Pb3C2Sn (C2221) by PET-OMat-S (machine-learned potential) → Debye temperature derived from elastic moduli 190.3 K
PdSi (P2₁3), As_Si center, 1 in every 16 substituted by r2SCAN → length of lattice vector a 4.864 angstrom, average distance from the impurity site to the 13 nearest atoms 2.863 angstrom, relative change in mean atomic volume 1.183 %
Ga₃B₂As₄Sb(112̄0) surface (R3m), thickness t = 3.9 Å by PBE → valence band maximum below the vacuum level 5.26 eV
SrPb₃S₂Se₂ (R3̄m) by HSE06 → calculated largest energy gap near the Fermi level 1.341 eV, calculated energy gap between occupied and unoccupied states 1.341 eV
Ruddlesden-Popper Ba2SnO4 (I4/mmm), (001) surface, 19.8 Å film by revTPSS (remark: doubtful: it includes the strain energy of another functional's geometry) → surface formation energy 0.42 J/m^2
phenacite-type Ge₃N₄, In_Ge center, 1 in every 12 substituted by optB86b-vdW (remark: doubtful: the moment doesn't fit the electron count, so bands are partly filled on this k-mesh) → cell spin magnetic moment 0.867 μB, largest local spin magnetic moment μ_spin 0.159 μB
beta-LiGaO₂(100) surface, thickness t = 8.1 Å by SCAN → calculated smallest direct gap 2.365 eV; vs lab value: LiGaO2 (Pna21): optical gap = 5.6 eV (at an unstated temperature, on a sample made by ion exchange)
CaF2-type CoSi₂, neutral Co_Si center, supercell size: 24 atoms by PBEsol → DOS near EF (about ±0.4 eV) 0.413 states/eV per atom, near-EF spin polarization -0.58 %, cell spin magnetic moment 0.556 μB, largest local spin magnetic moment μ_spin 0.457 μB